{"formula": "Mg2Y3Sc", "sg": "P4/mmm", "case": "under uniaxial strain of +3% in the [100] direction", "xc": "PBEsol", "calculated bandgap [eV]": 0.00}
{"formula": "CsCl-type potassium hydride", "case": "(001) plane strained biaxially by -2.4%", "xc": "r2SCAN", "remark": "doubtful", "E_strain [meV atom⁻¹]": 3.907}
{"formula": "IrWO4", "sg": "I41md", "xc": "HISS", "magnetic moment per atom [μB per atom]": 0.17}
{"formula": "TiNiAl2", "sg": "Cmcm", "xc": "PET-OMat-S (machine-learned potential)", "wavenumber of the lowest-lying optical phonon at the Brillouin zone centre (negative if imaginary) [cm-1]": 139.2}
{"formula": "MgHf2Ti", "sg": "P4/mmm", "xc": "MACE-MPA-0 (machine-learned potential)", "elastic tensor component C44 [GPa]": 67.22, "νH": 0.311, "longitudinal acoustic velocity (polycrystalline average) [km s⁻¹]": 4.125, "transverse wave speed cT in a polycrystalline solid [km s⁻¹]": 2.163, "ΘD (elastic) [K]": 261.1}
{"formula": "strontium hexafluorogermanate (SrGeF6)", "sg": "R-3m", "xc": "PET-MAD-S 1.6+D3(BJ) (machine-learned potential)", "formation energy [eV atom⁻¹]": -3.38}
{"formula": "CsLaIn2Br6", "sg": "R3", "xc": "r2SCAN", "wavenumber of the lowest-lying optical phonon at the Brillouin zone centre (negative if imaginary) [cm-1]": 27.45}
{"formula": "SrMg2Pb2", "sg": "I4/mmm", "xc": "PET-MAD-S 1.6 (machine-learned potential)", "bulk modulus B0 [GPa]": 33}
{"formula": "titanium tritelluride (TiTe3)", "sg": "P4/mmm", "xc": "LDA", "D(E) averaged from about 0.2 eV below to about 0.2 eV above EF [states/eV per atom]": 1.088, "near-EF spin polarization [%]": 65.58, "maximum local spin moment [Bohr magnetons]": 2.009}
{"formula": "PdIn2", "sg": "I4/mcm", "xc": "BEEF-vdW", "volume per atom [Å³/atom]": 21.9}
{"formula": "Ca2SCl2", "sg": "P-3m1", "xc": "LDA", "remark": "doubtful", "harmonic average of the effective mass of holes over crystal directions [m_e]": 0.891}
{"formula": "gadolinium scandate (GdScO3)", "sg": "Pnma", "case": "uniaxially strained by -3% along [001], zero transverse strain", "xc": "HSE06", "remark": "without LO-TO splitting", "highest-frequency Γ mode without LO–TO splitting [cm-1]": 696, "experiment": "unstrained GdScO3 (Pnma): highest zone-centre phonon = 669 cm⁻¹ (single crystal, polarized Raman scattering at room temperature)"}
{"formula": "ZnO", "sg": "F-43m", "xc": "GW (G₀W₀@r²SCAN)", "calculated bandgap [eV]": 2.31, "experiment": "band gap = 3.27 eV (zinc blende)"}
{"formula": "stibnite antimony sulfide", "case": "(001) plane strained biaxially by +4.5%", "xc": "LDA", "E_strain [meV atom⁻¹]": 19.28, "average in-plane stress (tensile positive) [GPa]": 2.804}
{"formula": "InHSe", "sg": "P-1", "xc": "r²SCAN+D3(BJ)", "remark": "without LO-TO splitting", "highest-frequency Γ mode without LO–TO splitting [cm-1]": 4354}
{"formula": "CaAu2AgZn2", "sg": "P-3m1", "xc": "MACE-MPA-0 (machine-learned potential)", "volume per atom [Å³/atom]": 19.8}
{"formula": "arsenic sulfoiodide (AsSI)", "sg": "C2/m", "case": "in the unit cell of SbSI", "xc": "HSE06+D3(BJ)", "wavenumber of the lowest-lying optical phonon at the Brillouin zone centre (negative if imaginary) [cm-1]": -118.8}
{"formula": "Sc2AgSi2", "sg": "P4/mbm", "xc": "HSE06", "remark": "without LO-TO splitting", "highest-frequency Γ mode without LO–TO splitting [cm-1]": 434}
{"formula": "Mg4Zn4S5Se3", "sg": "P3m1", "xc": "PBEsol", "directionally averaged long-wavelength refractive index": 2.326}
{"formula": "CaO", "sg": "P63mc", "xc": "r2SCAN", "ρ [g/cm³]": 2.640, "average nearest-neighbor distance ⟨dNN⟩ [Å]": 2.249, "unit-cell edge length a [Å]": 3.733, "unit-cell parameter c [Å]": 11.69, "mean first-shell distance ⟨R⟩ for the Ca site [Å]": 2.402, "experiment": "CaO (lime, cubic, Fm-3m): density = 3.3 g/cm³"}
{"formula": "CoNi3V2Si6", "sg": "Fmm2", "xc": "PET-OMat-S (machine-learned potential)", "volume per atom [Å³/atom]": 13.4}
{"formula": "LiYS2", "sg": "I41/amd", "xc": "PET-OMat-S (machine-learned potential)", "volume per atom [Å³/atom]": 20.6}
{"formula": "Mg6SeTe5", "sg": "R3", "xc": "PBEsol", "calculated direct band gap [eV]": 2.227}
{"formula": "In3AlP3Sb", "sg": "Cm", "case": "on the lattice of Ga3AlP3Sb", "xc": "SevenNet-l3i5 (machine-learned potential)", "remark": "without LO-TO splitting", "highest-frequency Γ mode without LO–TO splitting [cm-1]": 491}